Calculated properties

compound, space group, case, method, theoretical largest energy gap near the Fermi level [eV], theoretical E_gap (HOMO-LUMO) [eV], experiment
MoO3-II, P2_1/m, "Se_Mo, 12.5% Se", HSE06, 3.126, 3.126, "undoped MoO3 (orthorhombic alpha-MoO3, Pnma): band gap 3.2 eV"
BaGaSnH, P3m1, "Sb_Sn, 1 in 9", HSE06, 0.562, 0.000, -
ordered Hf0.4Zr0.4Ti0.2Se2, P3m1, "Zr_Hf⁰ (site 1 of 2), 45-atom cell", sX-LDA, 0.501, 0.501, -
ordered In0.6Al0.4N, R-3m, "In_Al⁰, 70-atom cell", HSE06, 2.547, 2.547, "In0.6Al0.4N (alloy, P63mc): optical gap 2.3 eV (film, 298 K, apparent gap, high residual carrier concentration, optical transmittance)"
ordered In0.8Ga0.2N, I-4, -, HSE06, 0.896, 0.896, "In0.8Ga0.2N (alloy, P63mc): band gap 0.98 eV (film, 10 K, photoluminescence)"
YSc3Al2N6, C2/m, -, HSE06, 1.415, 1.415, -
PbTi2O5, Pmmn, -, HSE06, 4.067, 4.067, -
Lu2AlNbO7, Cm, "V_O⁰ (site 4 of 5), 33-atom cell", RS-DDH, 3.820, 3.820, -
BiTe2, C2/m, -, HSE06+D3(BJ), 0.789, 0.789, -
AgZnGaS3, Cm, "Se_S (next to 1 Ag, 1 Ga and 2 Zn), 1 in 18", HSE06, 1.844, 1.844, -
HfPt3S8, C2/m, "Al_Pt (site 2 of 2), 1 in 9", r2SCAN+D3(BJ), 0.752, 0.000, -
hexagonal GeSb4Te7, P-3m1, "Y substituting for Sb (site 1 of 2), 1 in 12", optB88-vdW, 0.498, 0.498, "GeSb4Te7 (amorphous): optical gap 0.5 eV (film, optical transmission)"
BeZnSeTe, Pmm2, "Te_i⁰, 32-atom cell", HSE06, 2.273, 2.273, -
YScTl2Te4, P2/m, -, HSE06, 0.801, 0.801, -
ordered Li3As0.5Sb0.5, P-6m2, -, Hartree-Fock, 5.574, 5.574, -
ordered Cd0.5Hg0.5S0.75Se0.25, Pm, "Cl_Se, 1 in 4", r2SCAN, 0.541, 0.000, -
ordered Mg0.125Cd0.125Zn0.75O, Pm, -, HSE06, 2.436, 2.436, -
pyrite-type GeN2, Pa-3, -, MS2, 2.956, 2.956, -
ordered Mg0.5Zn0.5O, Pmm2, "Ag_Zn (site 2 of 3), 1 in 8", r2SCAN, 1.513, 0.000, "Mg0.5Zn0.5O (alloy, P63mc): band gap 4.5 eV (film)"
PtSe2, -, "Cl substituting for Se in a sheet, 12.5% Cl", LDA, 0.848, 0.000, -
LiCa4B3N6, Im-3m, "neutral B vacancy, 28-atom cell", r2SCAN+SOC, 1.534, 0.000, -
MgH4O2At2, C2/m, -, HSE06, 3.659, 3.659, -
La2Zr2O7, Fd-3m, "Si substituting for O (next to 4 La), 1 in 28", HSE06, 2.914, 2.290, -
Fr5AgSb2, R-3m, -, rSCAN, 0.569, 0.569, -